rutile NbO2 [P42/mnm] by optB88-vdW+U => N(E) within ~0.2 eV of EF 0.520 states/eV per atom
CuZnO2 [P4mm, tetragonal] by r2SCAN+rVV10 => V/N 11.4 Å³ per atom
La2PbZrO6 [R-3] by SevenNet-0 (machine-learned potential) (remark: without LO-TO splitting) => top zone-centre optical mode 608 1/cm
Pb2ZnSSe2 [I-4m2] by DFT (PBE) => lowest zone-center optical phonon frequency (negative if imaginary) -36.50 1/cm
diamond cubic Si by DFT (PBE) => V/N 20.4 Å³ per atom; vs lab value: volume 20.02 Å³/atom (diffraction)
NbRu3O8 [Cmmm, orthorhombic], pressure: 4 GPa by DFT (PBE) => calculated Eg 0.00 eV
1T-TaSe2 [P-3m1, trigonal] by r2SCAN+rVV10 => N(E) within ~0.2 eV of EF 0.518 states/eV per atom, ⟨vF⟩ 5.202 10⁵ m/s
YGaN2 [P-4m2, tetragonal] by DFT (PBE) => bulk modulus 125 GPa
zinc-blende ZnSe [F-43m, cubic] by DFT (PBEsol) => GH 28.91 GPa, VRH Young's modulus 75.58 GPa, C11 89.33 GPa, C12 53.37 GPa, C44 39.74 GPa; vs lab value: shear modulus 29 GPa (polycrystal, 298 K), Young's modulus 69.6 GPa, C11 80.7 GPa (zincblende, 298 K), C12 50.6 GPa (zinc blende), C44 39.2 GPa (zinc blende)
SnSe [P6_3/mmc, hexagonal] by DFT-LDA => V/N 25.6 Å³ per atom; vs lab value: SnSe (Fm-3m): volume 27.27 Å³/atom (diffraction)
awaruite (Ni3Fe) by DFT-LDA => net spin moment 1.16 μB/atom; vs lab value: saturation moment per atom 1.2 μB (Cu3Au type, ordered, approximate)
L12 Cu3Ag, biaxially strained by +1% in the (001) plane by DFT (PBEsol) => lowest zone-center optical phonon frequency (negative if imaginary) 128.2 1/cm
ZnHgF3 [R-3c, rhombohedral] by DFT (PBEsol) => V/N 13.2 Å³ per atom
MnZn [Pm-3m, cubic], at the lattice parameters of AgZn by DFT-LDA => N(E) within ~0.2 eV of EF 0.881 states/eV per atom, ⟨vF⟩ 3.197 10⁵ m/s, near-EF spin polarization -46.97 %, largest on-site spin moment 3.398 Bohr magnetons; vs lab value: unstrained Mn0.50Zn0.50 (alloy, β1, CsCl type, Pm-3m): ordered moment 3.4 μB (for Mn, canted, total Mn moment, neutron diffraction)
rhombohedral BaTiO3 [R3m, rhombohedral], biaxially strained by +3% in the (0001) plane by rigid-ion Morse (force field) (remark: doubtful) => V/N 13.4 Å³ per atom; vs lab value: unstrained BaTiO3 (R3m): volume 12.84 Å³/atom (diffraction)
Mg2CdSe2S [Cmc2_1, orthorhombic] by r2SCAN meta-GGA => calculated Eg 2.72 eV
Cu3In3Sn2 [P4mm, tetragonal] by DFT (PBE) => E_form 0.12 eV per atom
HfWO5 [Pmn2_1, orthorhombic], at the lattice parameters of TiWO5 by HSE03 => calculated Eg 1.98 eV
Sr2NiTeO6 [I4/m, tetragonal] by PBE+U => largest on-site spin moment 1.800 Bohr magnetons
BaCuP [P6_3/mmc, hexagonal], +1% [0001] uniaxial strain by vdW-DF => V/N 25.4 Å³ per atom
YInGa2O6 [P-3m1, trigonal] by MACE-MPA-0 (machine-learned potential) => GH 69.24 GPa, VRH Young's modulus 181.7 GPa, C11 233.6 GPa, C12 120.1 GPa, C13 127.8 GPa, C33 235.4 GPa
ZnB2CSi [Pmn2_1, orthorhombic] by DFT (PBEsol) => longest B–X distance (X = first-shell neighbor) 2.104 Å
ZrWC2 [P-6m2, hexagonal] by PET-OMat-S (machine-learned potential) => GH 136.4 GPa, VRH Young's modulus 349.6 GPa, C11 475.5 GPa, C12 160.8 GPa, C13 168.7 GPa, C33 458.2 GPa
rutile HfO2 [P42/mnm] by PBE0@PBE => calculated Eg 6.48 eV; vs lab value: HfO2 (phase not stated): band gap 5.8 eV